First-principles data

[DFT-PBE] NiAs-type IrSn [P63/mmc]: electronic density of states near the Fermi level (within about 0.2 eV) = 0.406 states/eV per atom, average Fermi velocity = 7.536 10⁵ m/s
[DFT-PBE] Mg1 Mn1 Se2 [Cm], +0.5% (001) biaxial strain: unit cell dimension a = 15.57 Å, unit-cell parameter b = 4.255 Å, cell length c = 9.927 Å, mass density = 3.720 g cm⁻³, average distance from each atom to its closest neighbor = 2.565 Å, minimum distance from Se to its nearest neighbors = 2.544 Å
[MACE-MPA-0+D3(BJ) (machine-learned potential)] wurtzite GaN [P63mc]: Voigt–Reuss–Hill shear modulus = 100.3 GPa, isotropic Young's modulus in the Voigt–Reuss–Hill (VRH) scheme = 249.4 GPa, c11 = 313.6 GPa, c12 = 112.4 GPa, c13 = 62.51 GPa, c33 = 357.9 GPa; vs measured: shear modulus 123 GPa (isotropic average of measured elastic constants), Young's modulus 287 GPa (wurtzite), C11 359.4 GPa (wurtzite, single crystal, 303 K, resonant ultrasound spectroscopy with laser-Doppler interferometry), C12 145 GPa (wurtzite, single crystal, bulk), C13 106 GPa (wurtzite), C33 398 GPa (wurtzite)
[HSE06@PBE] Hf1 La1 Li1 O6 Zr1 [I-4]: calculated energy band gap = 5.77 eV
[DFT-PBEsol] Ge1 Mo1 Si7 W3 [I4mm], +3% (110) biaxial strain: electronic density of states near the Fermi level (within about 0.4 eV) = 0.200 states/eV per atom
[DFT (r2SCAN)] N4 Ta3 W3 [P4mm], ε_[110] = +0.5%, uniaxial: atomic volume = 11.7 A^3/atom
[BLYP] Fe2 Mn1 Ni9 [Cmmm], -0.8% (001) biaxial strain: electronic density of states near the Fermi level (within about 0.4 eV) = 0.763 states/eV per atom, spin polarization near the Fermi level = -38.92 %, maximum spin magnetic moment on a single atom = 3.108 μB
[DFT (r2SCAN)] CdHgSeTe [P3m1], +6.75% shear strain between [0001] and [11-20]: strain-induced change in total energy = 5.094 meV per atom, shearing stress (τ) = 0.743 GPa